Calculated properties

HISS run on TlVF6 (R-3, #148), using the TlCrF6 cell parameters finished: computed smallest direct gap = 3.442 eV
SCAN0 run on Y2Zr2Se7 (C2/m, #12) finished: computed smallest direct gap = 2.789 eV
HSE06+D3 run on S (P3221, #154) finished: computed smallest direct gap = 3.642 eV
BLYP run on SnCd3SeTe3 (R3m, #160) finished: computed smallest direct gap = 1.024 eV
r2SCAN+D3(BJ) run on MoSe2 (P-6m2, #187) finished: computed smallest direct gap = 1.559 eV [experimental value: MoSe2 (P63/mmc): smallest direct gap 1.42 eV (bulk)]
non-SCC DFTB+LJ (tight binding) run on C46H54Si2 (P-1), at 2 GPa finished: computed smallest direct gap = 1.487 eV
mTASK run on ScGaBr6 (Fm-3m, #225), using the YGaBr6 cell parameters finished: computed smallest direct gap = 1.416 eV
HSE run on rock-salt BaS (Fm-3m), +0.8% biaxial strain in the (111) plane finished: computed smallest direct gap = 3.275 eV [experimental value: unstrained BaS (NaCl structure, Fm-3m): smallest direct gap 3.94 eV (2 K, at X)]
HSE run on SrBa4O5 (C2/m) finished: computed smallest direct gap = 3.513 eV
HSE12s run on ordered SnSe0.5Te0.5, atomically thin sheet, biaxial strain ε∥ = -1% finished: computed smallest direct gap = 1.131 eV, hole mass (harmonic mean over directions) = 0.152 m_e
vdW-DF2 run on C4H8N10O8 (P-1, #2), ε_biax = +3% in the (001) plane, all other strains zero finished: computed smallest direct gap = 2.711 eV
M11 run on Ag2Se (Pn-3m, #224) finished: computed smallest direct gap = 7.530 eV [experimental value: Ag2Se (P212121): band gap 0.2 eV (polycrystal)]
M08-SO run on Cd2Zn3S4Te (R3m), on the lattice of Mg2Zn3S4Te finished: computed smallest direct gap = 2.184 eV, median energy of the optical transitions = 8.240 eV
r²SCAN run on ordered SrS0.25Se0.75 (P4/mmm, #123) finished: computed smallest direct gap = 2.668 eV
HSE run on Na3LaCl6 (R3) finished: computed smallest direct gap = 6.786 eV
HISS run on WMoS3Se, atomically thin sheet finished: computed smallest direct gap = 2.232 eV, hole mass (harmonic mean over directions) = 0.400 m_e
HSE run on YNbS4 (C2/c, #15) finished: computed smallest direct gap = 1.215 eV
HSE06+D3(BJ) run on LaCdGeI (R-3m, #166) finished: computed smallest direct gap = 1.497 eV
HSE12s run on C6H14Te5 (C2, #5), 3 GPa finished: computed smallest direct gap = 3.010 eV
B3LYP run on C6H8O2 (C2/c, #15), 4 GPa finished: computed smallest direct gap = 3.807 eV
HSE run on Sr4NbSb3O14 (Cm, #8), (001) in-plane biaxial strain of -2% finished: computed smallest direct gap = 2.611 eV
DSH run on Cd2Al2SiGeO8F2 (C2, #5), -1.6% [010] uniaxial strain finished: computed smallest direct gap = 6.305 eV
HSE run on ordered Si0.2Ge0.8 (R-3m, #166) finished: computed smallest direct gap = 1.008 eV [experimental value: Si0.2Ge0.8 (hexagonal (lonsdaleite, 2H) random alloy, P63/mmc): band gap 0.57 eV (nanostructure, 4 K, photoluminescence)]
GW (G0W0@r2SCAN) run on ScPO4 (Cmcm, #63) finished: computed smallest direct gap = 6.722 eV
WC run on ScAlO3 (R-3c) finished: computed smallest direct gap = 3.985 eV
BEEF-vdW run on C2N4O4Te3 (C2/c, #15), 3 GPa finished: computed smallest direct gap = 0.519 eV
DD-r2SCANH run on ZnN6 (C2), -3% biaxial strain in the (001) plane finished: computed smallest direct gap = 6.574 eV
ωB97X run on ScHfTaO6 (P-31c, #163), ε_biax = -2.25% in the (0001) plane, all other strains zero finished: computed smallest direct gap = 10.76 eV
DD-RSH-CAM+SOC run on C8H7ClO2Ru (P-1, #2) finished: computed smallest direct gap = 6.195 eV
DD-RSH-CAM+SOC run on RuN3O3I (P63mc), on the lattice of RuN3O3Br finished: computed smallest direct gap = 2.985 eV
r2SCAN+rVV10 run on Sn2SiSSe5 (P3m1, #156) finished: computed smallest direct gap = 0.919 eV
SOGGA run on ZnGeO3 (Amm2) finished: computed smallest direct gap = 1.345 eV